Computed values

Q: What does DFT-PBE give for a neutral Nb-on-Ta antisite in TaNb2N3 (P-6m2) (24-atom cell)?
A: The density of states within about 0.4 eV of the Fermi level is 0.112 states/eV per atom.

Q: What does DFT (LDA) give for AlBiLaScO6 (R3)?
A: The hole mass (harmonic mean over directions) is 3.387 m_e, the shear modulus (Hill average) is 85.03 GPa, the Young's modulus (Hill average) is 216.6 GPa, the elastic constant C11 is 303.0 GPa, the elastic constant C12 is 150.6 GPa and the elastic constant C13 is 85.08 GPa.

Q: What does DFT-PBEsol give for the point defect Nb_V in manganese(II) pyrovanadate (C2/m) (1 out of 6)?
A: The net spin moment of the cell is 30 μB and the largest spin moment on one atom is 3.718 μB.

Q: What does DFT-PBEsol give for Al2NP (Pmn21)?
A: The density is 2.819 g/cm³, the mean distance to the nearest neighbour is 2.018 Å, the lattice constant a is 3.420 Å, the lattice constant b is 6.196 Å, the lattice constant c is 5.500 Å and the mean distance from Al to its nearest neighbour is 1.935 Å.

Q: What does DFT-PBEsol give for Ru3Ti2Sc (P-3m1)?
A: The density of states within about 0.4 eV of the Fermi level is 0.379 states/eV per atom, the Drude plasma energy (mean over directions) is 5.455 eV, the Drude plasma energy (in the basal plane) is 5.397 eV, the Drude plasma energy (along c) is 5.570 eV, the resistivity times mean free path, ρλ (mean over directions) is 12.38 10⁻¹⁶ Ω m² and the resistivity times mean free path, ρλ (in the basal plane) is 12.59 10⁻¹⁶ Ω m².

Task: estimate the DFT-PBEsol result for the (100) surface of MgCuSe2 (Pmn21) (6.0 Å film).
Answer: work function 5.4 eV

Q: What does PBE+D3(BJ) give for the point defect Ga_Pt (next to 6 Se) in Pt3S2Se4 (P-3m1) (1 out of 12)?
A: The substitution energy is -0.3 eV.

Q: What does DFT-PBE give for the point defect Fe_Ru (8-fold site) in Ru2Hf3 (P-3) (1 out of 12)?
A: The lattice constant a is 6.961 Å, the lattice constant c is 4.686 Å, the mean distance from the doped site to its 2 nearest neighbours is 2.218 Å and the change in volume per atom is -1.115 %.

Task: estimate the DFT-PBEsol result for the point defect Zr_Ta^{×} in TaZr3C4 (R-3m) (pure-element reservoirs, 32-atom supercell).
Answer: defect formation energy -0.5 eV

Task: estimate the r2SCAN+D3(BJ)-ATM result for Ru6LaDyB3C (P-6m2).
Answer: net moment 0.4 μB/atom

Task: estimate the DFT-PBEsol result for the (11-20) Nb2Ta2C3 surface (R3m) (6.2 Å slab).
Answer: mean distance to the nearest neighbour 2.075 Å, distance between the film's outermost nuclei 4.636 Å and shortest distance between two atoms 1.997 Å

Task: estimate the HSE06@PBE result for BiSbSeTe2 (Pm).
Answer: theoretical band gap 0.5 eV

Task: estimate the DFT-PBE result for GaAlSbBi (R3m).
Answer: lattice constant a 4.477 Å, lattice constant c 21.93 Å, density 5.596 g/cm³, mean distance to the nearest neighbour 2.722 Å and shortest distance between two atoms 2.703 Å

Task: estimate the PET-MAD-S 1.6+D3(BJ) (machine-learned potential) result for Cs2Pb2Br5Cl (I4/mmm).
Answer: shear modulus (Hill average) 8.97 GPa, Young's modulus (Hill average) 23.64 GPa and highest zone-centre vibration of the computed cell 216.8 cm⁻¹

Q: What does MACE-MPA-0 (machine-learned potential) give for reidite (zirconium(IV) silicate)?
A: The volume is 10 Å³/atom.
In the lab, it shows a volume of 10.09 Å³/atom (diffraction).

Task: estimate the PBE+D3(BJ) result for the point defect Li_i^{×} in BiSbS3 (P-1) (periodic cell with 30 atoms).
Answer: largest shift of a host atom 0.259 Å